First-principles data

When CsLaP4O12 (P21) is calculated with LDA, the a-axis lattice constant is 7.155 Å, the unit-cell parameter b is 9.208 Å, the cell length c is 8.728 Å and the lattice parameter β is 99.02 °. We ran PBE+D3 on RhPb (P6/mmm) and found that its a-axis lattice constant is 5.690 Å and its cell length c is 4.460 Å. When it is measured, a = 5.678, c = 4.428 Å (diffraction). We ran PBE on tolbachite (CuCl2) and found that its formation energy per atom is -0.56 eV per atom. When it is measured, the formation enthalpy is -220.1 kJ/mol (298 K). We ran rVV10 on WOF4 (P-1) and found that its a-axis lattice constant is 5.007 Å, its unit-cell parameter b is 8.613 Å, its cell length c is 8.639 Å, its angle between the b and c axes is 112.69 °, its lattice parameter β is 94.16 ° and its lattice angle γ is 94.30 °.